- ThCo2Ni3 (space group Cmmm, orthorhombic): DFT (r2SCAN) calculated electronic band gap 0.00 eV
- SrV2O6 (space group Pbcn, orthorhombic), no spin: DFT (r2SCAN) calculated electronic band gap 1.76 eV
- Ca2PCl (space group R-3m, rhombohedral): r2SCAN+rVV10 calculated electronic band gap 1.71 eV
- Zn4TeSe3 (space group R3m): hybrid DFT (HSE06) calculated electronic band gap 1.52 eV
- Zn2AlO2N (space group Cmc21, orthorhombic): HSEsol calculated electronic band gap 3.30 eV
- K5ThF9 (space group Cmc21, orthorhombic): hybrid DFT (HSE06) calculated electronic band gap 8.33 eV
- YMoB4 (space group Pbam, orthorhombic): evGW0 calculated electronic band gap 0.40 eV; vs measured: band gap 0.28 eV (resistivity vs temperature)
- Li2CdSnS4 (space group Pmn21): an optimally tuned hybrid with spin-orbit coupling calculated electronic band gap 3.79 eV; vs measured: band gap 3.26 eV (orthorhombic)
- Al3O3N (space group R-3m, rhombohedral): DD-RSH-CAM calculated electronic band gap 7.32 eV
- CuHg2AlS4 (space group I-4): hybrid DFT (HSE06) calculated electronic band gap 1.34 eV
- CdAuO2 (space group P-1, triclinic): HSEsol calculated electronic band gap 2.20 eV
- AgMg2GaSe4 (space group I-42m, tetragonal): G0W0 with spin-orbit coupling calculated electronic band gap 2.89 eV
- In2Te2Se (space group Cc, monoclinic): evGW0 calculated electronic band gap 2.01 eV
- VF3 (space group R-3c, rhombohedral): hybrid DFT (HSE06) calculated electronic band gap 2.88 eV
- Rb2AgVS4 (space group Fddd): hybrid DFT (HSE06) calculated electronic band gap 2.37 eV
- AgMg2InTe4 (space group I-42m): hybrid DFT (HSE06) calculated electronic band gap 2.03 eV
- Mg4ZnSe5 (space group Cmc21, orthorhombic): DD-RSH-CAM with spin-orbit coupling calculated electronic band gap 4.16 eV
- Mg3MnTe4 (space group P-43m, cubic): hybrid DFT (HSE06) calculated electronic band gap 3.14 eV
- Cs2LiLa(BO3)2 (space group Pbcm, orthorhombic): hybrid DFT (HSE06) calculated electronic band gap 6.09 eV
- MnGaO3F (space group Imma, orthorhombic): r2SCAN+U+rVV10 calculated electronic band gap 1.49 eV
- pseudocubic Si3P4 (space group P-43m, cubic): r2SCANh calculated electronic band gap 1.09 eV
- InGeTe3 (space group P-31m, trigonal): G0W0 with spin-orbit coupling calculated electronic band gap 0.92 eV
- Li2BaGeTe4 (space group I-42m, tetragonal): hybrid DFT (HSE06) calculated electronic band gap 0.95 eV
- CaSnO3 (space group R-3, rhombohedral): DFT (r2SCAN) calculated electronic band gap 3.79 eV; vs measured: band gap 4.4 eV (powder, optical absorption)
- Hf3Rh (space group I-42m, tetragonal): DFT-PBEsol calculated electronic band gap 0.00 eV
- HgInGa3As4S (space group R3m, rhombohedral): hybrid DFT (HSE06) calculated electronic band gap 0.55 eV
- beta-Li3AsO4: hybrid DFT (HSE06) calculated electronic band gap 6.54 eV
- Ca3IrO6 (space group R-3, rhombohedral): DFT (r2SCAN) calculated electronic band gap 1.04 eV
- BeCdSi2As4 (space group I-4): hybrid DFT (HSE06) calculated electronic band gap 1.80 eV
- BaHfSi3O9 (space group P-6c2, hexagonal): DFT (r2SCAN) calculated electronic band gap 5.34 eV
- ScInSe2 (space group R-3m): DD-r2SCANH with spin-orbit coupling calculated electronic band gap 0.72 eV
- HfGeO4 (space group I41/a): hybrid DFT (HSE06) calculated electronic band gap 6.24 eV